Calculated properties

With r2SCAN+D3(BJ), we obtain for cubic perovskite RbZnF3 (Pm-3m) a lowest zone-center optical phonon frequency (negative if imaginary) of 127.5 cm^-1, a mean electronic dielectric constant ε∞ of 2.402, a zero-frequency electronic refractive index (directional average) of 1.550 and a refractive index difference ne − no of 0.000. Experiment gives RbZnF3 (Pm-3m) a refractive index of 1.508 (powder, at 589 nm, grain immersion).
With GGA-PBEsol, we obtain for AlGaP2Se8 (#5) a shear sound speed (polycrystalline) of 1.766 km s⁻¹ and a Debye temperature from elastic constants of 199.9 K.
Calculations on CuIn5S4Se4 (#35) (uniaxially strained by -4.5% along [010]) with PET-OMat-S+D3(BJ) (machine-learned potential) yield a strain energy of 8.313 meV atom⁻¹ and a uniaxial stress (+ tensile, − compressive) of -2.409 GPa.
With r²SCAN, we obtain for the barium cadmium phosphide BaCd2P2 (#164) a lowest zone-center optical phonon frequency (negative if imaginary) of 69.23 cm^-1.
With HSE03, we obtain for Au4SSe (#38) a calculated lowest direct bandgap of 0.902 eV.
With SCAN, we obtain for the cesium lutetium manganese oxide CsLuMn2O6 (#187) a maximum spin magnetic moment on a single atom of 2.704 μB.
Calculations on the scandium aluminum nitride Sc4AlN5 (#71) ((010) biaxial strain, ε = +0.8%) with r²SCAN yield a calculated VBM–CBM gap of 0.6 eV.
With GGA-PBEsol, we obtain for Al7P3As2Sb2 (#160) ((0001) biaxial strain, ε = -4.5%) a calculated VBM–CBM gap of 0.0 eV.
With r²SCAN, we obtain for zinc indium sulfide (ZnIn2S4) (#39) a calculated VBM–CBM gap of 1.9 eV. When ZnIn2S4 (phase not stated) is measured, the band gap is 2.99 eV (single crystal, 91 K).
Calculations on the barium zirconium tin oxide Ba2ZrSnO6 (#225) with GGA-PBE yield a calculated VBM–CBM gap of 3.7 eV. In the lab, BaZr0.5Sn0.5O3 (alloy, Pm-3m) shows a band gap of 4.2 eV (UV-vis diffuse reflectance at room temperature).
With r2SCAN+D3(BJ)-ATM, we obtain for SnSiO4 (#216) a bulk elastic modulus of 118 GPa.
With GGA-PBEsol, we obtain for the indium aluminum gallium oxide In2AlGaO6 (#146) (P = 12 GPa) (remark: doubtful) a harmonic average of the effective mass of holes over crystal directions of 1.642 m₀.
Calculations on HfTiSnSiO8 (#119) (P = 8 GPa) with HSE yield a calculated lowest direct bandgap of 4.675 eV.
With PET-OMAD-S (machine-learned potential), we obtain for SiGe (#51) ((100) biaxial strain, ε = -3%) a volume per atom of 20 Å³/atom.
With GGA-PBE, we obtain for the Ti-Ta-Ru-Cu compound TiTaRuCu (#216) a lowest zone-center optical phonon frequency (negative if imaginary) of 118.6 cm^-1.
Calculations on Y3InN4 (R-3m) (-2.4% uniaxial strain along [0001], other dimensions held) with SevenNet-l3i5 (machine-learned potential) yield a strain energy of 7.559 meV atom⁻¹ and a uniaxial stress (+ tensile, − compressive) of -7.095 GPa.